Computed values

## K2ClBr (space group R-3m), (11-20) surface, 6.6 Å film
DFT-LDA results
theoretical band gap: 3.9 eV

## stishovite (SiO2)
PBEsol0 results
theoretical band gap: 8.4 eV
experiment: optical gap = 8.75 eV (single crystal, 290 K, optical absorption threshold)